stannite copper cadmium tin sulfide was studied in r²SCAN, where its volume equals 21.2 Å³/atom.
Au(SO3)Br (P-1, no. 2) was studied in r2SCAN+rVV10, where its volume equals 17.7 Å³/atom.
Within r²SCAN, MgZr2Cu (P4mm, no. 99) is found to have a volume of 19.9 Å³/atom.
ilmenite silver antimonate (R-3, no. 148) was studied in r²SCAN, where its volume equals 13.8 Å³/atom. Experiment gives AgSbO3 (Fd-3m) a volume of 13.44 Å³/atom (298 K, diffraction).
ullmannite-type PdSbS (P213) was studied in r²SCAN, where its volume equals 20.3 Å³/atom.
Within r²SCAN, TlNi3S3 (R-3, no. 148) is found to have a volume of 18.7 Å³/atom.
Within HSEsol, Ca7LaAg16Te16 (P-3m1) is found to have a volume of 26.9 Å³/atom.
Within r²SCAN, CuCd2GaS4 (I-42m, no. 121) is found to have a volume of 21.8 Å³/atom.
Within r2SCAN+rVV10, Sc3CuSi2 (Pnma, no. 62) is found to have a volume of 18.2 Å³/atom.
YAsTe3 (P21/m, no. 11) was studied in r2SCAN+rVV10, where its volume equals 32.4 Å³/atom.
Within r2SCANh, Sc16W15N48S (R3) is found to have a volume of 11.6 Å³/atom.
Gd3Bi2O8 (Cm, no. 8) was studied in r²SCAN, where its volume equals 15.6 Å³/atom.